{"formula": "tetragonal CuAgAsO₄", "sg": "I-4", "xc": "r2SCAN", "remark": "doubtful: the result may have an error that comes from the set-up or the analysis; without LO-TO splitting", "ω_max(Γ) [1/cm]": 790}
{"formula": "tetragonal HgRbF", "sg": "P4/nmm", "xc": "PET-MAD-S 1.6 (machine-learned potential)", "c44 [GPa]": 4.31, "Poisson's ratio (Hill)": 0.332, "polycrystalline longitudinal sound velocity [km/s]": 2.199, "speed of sound (shear waves, polycrystal) [km/s]": 1.102, "Debye temperature from elastic constants [K]": 123.7}
{"formula": "trigonal FeRbO₆Cl", "sg": "P312", "xc": "PBEsol", "Hill-averaged shear modulus GH [GPa]": 32.83, "Hill Young's modulus EH [GPa]": 84.80, "c11 [GPa]": 198.6, "c12 [GPa]": 81.51, "c13 [GPa]": 18.75, "c33 [GPa]": 74.19}
{"formula": "scheelite-type ZrSiO₄", "case": "+2.4% biaxial strain in the (001) plane", "xc": "PBEsol", "remark": "without LO-TO splitting", "ω_max(Γ) [1/cm]": 824, "expt.": "unstrained ZrSiO4 (I41/a): highest zone-centre phonon = 887 cm⁻¹ (298 K, Raman)"}
{"formula": "trigonal Zn₃PbSSe₃", "sg": "P3m1", "case": "on the lattice of CdZn3SSe3", "xc": "PBEsol", "calculated energy band gap [eV]": 0.9}
{"formula": "tetragonal ZnAg₂Pd₂", "sg": "I4/mmm", "xc": "HSE06", "calculated energy band gap [eV]": 0.0}
{"formula": "tetragonal Ti₃Mg₅", "sg": "I4/mmm", "xc": "vdW-DF2", "ΔHf [eV/atom]": 0.2}
{"formula": "rhombohedral GaInNAs", "sg": "R3m", "case": "-3% biaxial strain in the (0001) plane, other dimensions held", "xc": "r2SCAN", "total energy per atom referenced to zero strain [meV atom⁻¹]": 23.31, "mean in-plane stress σ∥ (positive = tensile) [GPa]": -6.995}
{"formula": "B20 RuGe", "sg": "P2₁3", "case": "+1% uniaxial strain along [111]", "xc": "HSE06", "remark": "doubtful", "calculated energy band gap [eV]": 0.6, "expt.": "unstrained RuGe (B20 cubic, P213): band gap = 0.15 eV (ceramic, electrical resistivity)"}
{"formula": "CaBeSbH", "sg": "P3m1", "xc": "PBEsol", "effective mass of electrons [m_e]": 0.52}
{"formula": "rhombohedral PbZnF₆", "sg": "R-3", "case": "+1% uniaxial strain along [1-100]", "xc": "MACE-MPA-0 (machine-learned potential)", "V/N [Å3/atom]": 16, "expt.": "unstrained PbZnF6 (R-3): volume = 13.86 Å³/atom (diffraction)"}
{"formula": "orthorhombic ordered AlP₀.₄Sb₀.₆", "sg": "Imm2", "xc": "PET-MAD-S 1.6 (machine-learned potential)", "ΔHf [eV/atom]": -0.4}
{"formula": "orthorhombic AlAg₂Ca₂", "sg": "Immm", "xc": "r²SCAN+SOC", "density of states N(E) averaged over approximately EF ± 0.2 eV [states/eV per atom]": 0.415}
{"formula": "Ga2AlAsSb2", "sg": "P3m1", "case": "+2.25% uniaxial strain along [0001], other dimensions held", "xc": "PBEsol", "density of states N(E) averaged over approximately EF ± 0.2 eV [states/eV per atom]": 0.036, "total energy per atom referenced to zero strain [meV atom⁻¹]": 4.700, "σ (uniaxial, tension positive) [GPa]": 2.457}
{"formula": "CaRhGe3", "sg": "I4mm", "xc": "r2SCAN", "ΔHf [eV/atom]": -0.6}
{"formula": "rhombohedral Bi₂Ag₃Rb₂Fr", "sg": "R-3m", "xc": "r2SCAN", "mh* (harmonic average over directions) [m_e]": 0.567}
{"formula": "orthorhombic MnBa₂O₃", "sg": "Immm", "xc": "HSE06", "density of states N(E) averaged over approximately EF ± 0.2 eV [states/eV per atom]": 0.100, "near-EF spin polarization [%]": -18.61, "maximum site-projected spin moment [μ_B]": 3.422}
{"formula": "rhombohedral HfZnO₃", "sg": "R-3", "xc": "AK13", "calculated Eg (direct) [eV]": 5.193}
{"formula": "monoclinic SnPb₃Te₄", "sg": "C2/m", "xc": "GAM", "Hill-averaged shear modulus GH [GPa]": 20.31, "Hill Young's modulus EH [GPa]": 49.74, "Poisson's ratio (Hill)": 0.225, "polycrystalline longitudinal sound velocity [km/s]": 2.899, "speed of sound (shear waves, polycrystal) [km/s]": 1.728}
{"formula": "orthorhombic CaCsBr₂Cl", "sg": "Cmmm", "xc": "MACE-MPA-0+D3(BJ) (machine-learned potential)", "ΔHf [eV/atom]": -2.4}
{"formula": "Ag2BiGaTe4", "sg": "I-4", "xc": "EV93", "calculated Eg (direct) [eV]": 1.332}
{"formula": "Al3PAs2", "sg": "I-4m2", "xc": "PET-OMat-S (machine-learned potential)", "c44 [GPa]": 53.36, "Poisson's ratio (Hill)": 0.258, "theoretical Vickers hardness (Hv, empirical model) [GPa]": 6.283, "polycrystalline longitudinal sound velocity [km/s]": 6.307, "speed of sound (shear waves, polycrystal) [km/s]": 3.604, "Debye temperature from elastic constants [K]": 421.6}
{"formula": "orthorhombic AlAg₃", "sg": "Cmmm", "case": "on the lattice of Zn3Al", "xc": "vdW-DF-cx", "density of states N(E) averaged over approximately EF ± 0.2 eV [states/eV per atom]": 0.270}
{"formula": "rhombohedral ZrSnBr₆", "sg": "R-3", "xc": "AM05", "ΔHf [eV/atom]": -1.2}
{"formula": "monoclinic Mg₂Zn₄Se₄TeS", "sg": "Cm", "xc": "PBEsol", "K0 [GPa]": 56}
{"formula": "mohite (SnCu₂S₃)", "xc": "HSE06", "calculated Eg (direct) [eV]": 0.787}
{"formula": "δ-HfN", "case": "+1.8% shear strain between [110] and [001]", "xc": "HSE06", "calculated energy band gap [eV]": 0.0, "expt.": "unstrained HfN (Fm-3m): band gap = 0 eV (a metal, no gap)"}
{"formula": "tetragonal ordered Mg₁.₅Cd₀.₅Cu", "sg": "P4/mmm", "xc": "PBEsol", "c33 [GPa]": 73.52, "c44 [GPa]": 58.64, "ħω_p (directional average) [eV]": 8.217, "intraband plasma frequency ωp (E ∥ ab) [eV]": 8.203, "c-axis unscreened plasma energy [eV]": 8.245, "orientation-averaged ρλ product [10⁻¹⁶ Ω m²]": 9.111}
{"formula": "rhombohedral BiZn₃Sr₃As₂H₃", "sg": "R3", "case": "at 7.5 GPa", "xc": "DD-r²SCANH", "calculated energy band gap [eV]": 1.9}
{"formula": "tetragonal Sr₂OPo", "sg": "P4/nmm", "xc": "PBEsol", "lowest optical phonon frequency at Γ (imaginary shown as negative) [1/cm]": 38.98, "mean clamped-ion dielectric constant": 6.081, "static refractive index n(0) averaged over directions": 2.466}
{"formula": "rhombohedral W₄C₃", "sg": "R3m", "xc": "PET-OMat-S (machine-learned potential)", "ΔHf [eV/atom]": 0.1}
{"formula": "monoclinic Ga₃BNSb₃", "sg": "Cm", "xc": "r²SCAN+SOC", "V/N [Å3/atom]": 22}